DFT results

ordered Ga$_{0.75}$Al$_{0.25}$N in P3m1, no. 156, +0.8% uniaxial strain along [0001] / GFN1-xTB (tight binding) / volume: 12.9 Å3/atom
Ni$_{2}$PtSi in Pmma, no. 51 / r2SCAN (remark: doubtful: the cell's symmetry or starting geometry may have kept it from a lower structure) / volume: 11.9 Å3/atom
TiV$_{5}$ in Cmmm, no. 65 / HSE06 / volume: 13.7 Å3/atom
tetragonal perovskite strontium tin oxide / HSE06 / volume: 13.2 Å3/atom; vs measured: SrSnO3 (Pnma): volume 13.07 Å³/atom (diffraction)